DFT results

PBEsol gives Fe4Co5Pt in Cmmm (ε_[001] = +1%, uniaxial) a volume per atom of 11.5 Å³ per atom.
PBEsol predicts that Ge5SiN8 in Pm (ε_[010] = +0.5%, uniaxial) has a volume per atom of 12.1 Å³ per atom.
AM05 gives KSnI2Br in P4/mmm a volume per atom of 44.3 Å³ per atom.
In experiments on HfCl4 (P2/c), the volume is 27.35 Å³/atom (diffraction). SevenNet-0+D3(BJ) (machine-learned potential) predicts that HfCl4 in P2/c has a volume per atom of 26.6 Å³ per atom.
PBE+D3(BJ) gives MoReTe4 in P-6m2 a volume per atom of 24.2 Å³ per atom.
As measured, SiC (R3m) has a volume of 10.33 Å³/atom (diffraction). non-SCC DFTB (tight binding) predicts that 4H-SiC (P63mc starting geometry (form 2)) has a volume per atom of 10.5 Å³ per atom.
PET-OMat-S (machine-learned potential) predicts that PtNiSi in P63/mmc has a volume per atom of 12.8 Å³ per atom.
rev-vdW-DF2 predicts that TiMo3Se4Te4 in Pm (ε_biax = +1.2% in the (001) plane) has a volume per atom of 23.7 Å³ per atom.
PBEsol predicts that Zr2SiGe in Pmn21 has a volume per atom of 17.8 Å³ per atom.
rev-vdW-DF2 predicts that PdMoTe4 in P2/m has a volume per atom of 25.5 Å³ per atom.
PET-OMat-S (machine-learned potential) gives ZnSiS3 in R3c (ε_[0001] = +1%, uniaxial) a volume per atom of 17.4 Å³ per atom.
PBEsol gives WAg in Cmmm (external pressure of 2.5 GPa) a volume per atom of 15.9 Å³ per atom.
PW91 predicts that In6P3As2Sb in P3m1 (ε_biax = -0.5% in the (0001) plane) has a volume per atom of 29.3 Å³ per atom.
As measured, unstrained NaSn2As2 (R-3m) has a volume of 25.55 Å³/atom (diffraction). BLYP predicts that NaSn2As2 in R-3m (ε_biax = +0.5% in the (0001) plane) has a volume per atom of 29.6 Å³ per atom.
PBE predicts that ZrTiSi2 in P2_1/m (ε_biax = +2% in the (100) plane) has a volume per atom of 17.0 Å³ per atom.
r2SCAN predicts that IrSi2 in Fm-3m (ε_[001] = +1.2%, uniaxial) has a volume per atom of 15.3 Å³ per atom.
optB88-vdW gives Mg5ZnO6 in P31m (external pressure of 15 GPa) a volume per atom of 10.5 Å³ per atom.
Experiment gives Ni3B (Pnma) a volume of 9.48 Å³/atom (293 K, diffraction). PET-OMat-S (machine-learned potential) predicts that Ni3B in Pnma has a volume per atom of 9.4 Å³ per atom.
In experiments on CsCl (Fm-3m) at ambient pressure, the volume is 43.24 Å³/atom (diffraction). r2SCAN gives rocksalt CsCl (external pressure of 3 GPa) a volume per atom of 37.2 Å³ per atom.
In the lab, ZnO (P63mc) shows a volume of 11.90 Å³/atom (293 K, diffraction). PBEsol gives ZnO in F-43m a volume per atom of 11.8 Å³ per atom.
PET-OMat-S (machine-learned potential) gives NiCo2Si6 in P-3m1 a volume per atom of 12.9 Å³ per atom.
PBE gives Zn4SSe2Te in P3m1 (ε_biax = +1.6% in the (0001) plane) a volume per atom of 24.7 Å³ per atom.
PBE predicts that CuAlAsBr in I212121 (-1.6% biaxial strain in the (001) plane) has a volume per atom of 25.3 Å³ per atom.
PBE+D3(BJ) predicts that ZrPtS2Se2 in P2/m has a volume per atom of 21.3 Å³ per atom.
MACE-MPA-0 (machine-learned potential) gives GaAl6As6Sb in R3m a volume per atom of 24.2 Å³ per atom.
PBEsol predicts that InGaAl2Se6 in R3 has a volume per atom of 21.8 Å³ per atom.
revPBE+D3 gives NaInO2 in R-3m a volume per atom of 13.1 Å³ per atom.
r2SCAN gives Ru2PtNiSi4 in Pm a volume per atom of 13.5 Å³ per atom.
Experiment gives unstrained Ba2Zr6BCl17 (I4/m) a volume of 25.01 Å³/atom (diffraction). PET-MAD-S 1.6 (machine-learned potential) gives Ba2Zr6BCl17 in I4/m (ε_biax = -2.4% in the (110) plane) a volume per atom of 25.2 Å³ per atom.
In the lab, unstrained SrNbO3 (Pnma) shows a volume of 13.07 Å³/atom (diffraction). PBEsol gives cubic SrNbO3 (ε_[111] = +2.4%, uniaxial) a volume per atom of 13.1 Å³ per atom.
PET-OMat-S (machine-learned potential) gives NaCrP2S7 in C2 a volume per atom of 25.5 Å³ per atom.
r2SCAN predicts that CaMn2Sb2 in P-3m1 has a volume per atom of 26.4 Å³ per atom.